Simulation summary

We ran DFT-r2SCAN on the tetragonal Fe5Pt3Pd2 (101) surface (#123) (10.6 Å film) and found that its net magnetic moment is 1.82 μB/atom.
We ran PET-OMAD-S (machine-learned potential) on the tetragonal ordered TaW0.5Mo0.5 (110) surface (#99) (4.5 Å film) and found that its surface energy is 2.91 J/m2.
When a Sn_Al center in tetragonal Pt2CuAl (#123) (1 in 8) is calculated with DFT-r2SCAN, the density of states within about 0.4 eV of the Fermi level is 0.211 states/eV per atom.
When CsPbF3 (R3c) is measured, a = 6.85, c = 16.12 Å (diffraction). We ran DFT-r2SCAN on rhombohedral cesium lead fluoride and found that its lattice constant a is 6.895 Å and its lattice constant c is 16.06 Å.
When a v_P⁰ center (next to 2 Al and 2 In) in monoclinic InAl2P2As (#8) (36-atom cell) is calculated with DFT-r2SCAN, the mean outward shift of the defect site's first shell of neighbours is -0.158 Å and the largest shift of a host atom is 0.438 Å.
We ran SG4 on trigonal ZrMo2Se6 (#163) (remark: doubtful: it includes the strain energy of another functional's geometry) and found that its formation energy is -0.72 eV/atom.
We ran DFT-HSE06 on an Au_Cu center in cubic NbPtCu4 (#216) (1 in 16) and found that its substitution energy is 0.49 eV.
When monoclinic Te4As3PS2 (#8) is calculated with PET-OMAD-S+D3(BJ) (machine-learned potential), the volume is 22.7 Å³/atom.
When tetragonal Ba2IrAgC (#123) is calculated with SOGGA, the density of states within about 0.4 eV of the Fermi level is 0.455 states/eV per atom.
When a v_B⁰ center (site 1 of 2) in orthorhombic ordered Ta0.5Nb0.5FeB (#38) (30-atom cell, from the pure elements) is calculated with MACE-MPA-0 (machine-learned potential), the formation energy is 2.12 eV.
We ran DFT-PBEsol on monoclinic Ta4TiV3Fe4 (#10) and found that its longitudinal speed of sound in a polycrystal is 5.497 km/s, its transverse speed of sound in a polycrystal is 2.723 km/s and its elastic Debye temperature is 381.0 K.
When a v_Au⁰ center in L21 GdAu2In (32-atom cell) is calculated with DFT-PBEsol, the density of states within about 0.4 eV of the Fermi level is 0.612 states/eV per atom, the spin polarisation near the Fermi level is -33.50 %, the net spin moment of the cell is 56.53 μB and the largest spin moment on one atom is 6.986 μB.
When a v_P⁰ center (site 4 of 4) in monoclinic In6AlP7 (#8) (28-atom cell, from the pure elements) is calculated with AM05 (remark: doubtful: it includes the strain energy of another functional's geometry), the formation energy is 3.12 eV.
We ran AM05 on cubic Rh7Ni (#225) and found that its density of states within about 0.4 eV of the Fermi level is 1.476 states/eV per atom, its spin polarisation near the Fermi level is -2.02 % and its largest spin moment on one atom is 0.774 μB.
We ran RS-DDH+SOC on monoclinic ScSbSe2S (#6) and found that its theoretical band gap is 1.21 eV.
When the (100) surface of Hf6MoAl (I4/mmm) (4.5 Å film) is calculated with MACE-MPA-0 (machine-learned potential), the surface energy is 1.56 J/m2.
When a N_i⁰ center in rhombohedral RhPd4 (#166) (35-atom cell, Pd-rich) is calculated with r2SCAN+SOC (remark: doubtful: it includes the strain energy of another functional's geometry), the formation energy is 1.05 eV.
We ran DFT-PBEsol on the hexagonal ScNbN2 (11-20) surface (#194) (6.1 Å film) and found that its work function is 3.26 eV.
We ran DFT-PBEsol on BaSr2Fe2SnO9 (P-3m1) and found that its shear modulus (Hill average) is 86.12 GPa, its Young's modulus (Hill average) is 216.5 GPa, its elastic constant C11 is 267.6 GPa, its elastic constant C12 is 94.18 GPa, its elastic constant C13 is 84.22 GPa and its elastic constant C33 is 276.9 GPa.
When a neutral S interstitial in TaMo3SSe7 (P3m1) (36-atom cell) is calculated with HLE17, the density of states within about 0.4 eV of the Fermi level is 0.321 states/eV per atom.
When hexagonal LaHfGe3 (#194) is calculated with DFT-PBEsol (remark: without LO-TO splitting), the highest zone-center phonon frequency is 284 cm-1.
When the hexagonal SrCu3Si2 (10-10) surface (#194) (7.0 Å film) is calculated with DFT-PBEsol, the surface energy is 1.45 J/m2.
When monoclinic copper molybdate (CuMoO4) (#15) is calculated with DFT-PBEsol, the spin polarisation near the Fermi level is -9.52 % and the largest spin moment on one atom is 0.498 μB.
When an As_O center in scheelite-type hafnium germanate (1 in 16) is calculated with DFT-HSE06, the substitution energy is 8.14 eV.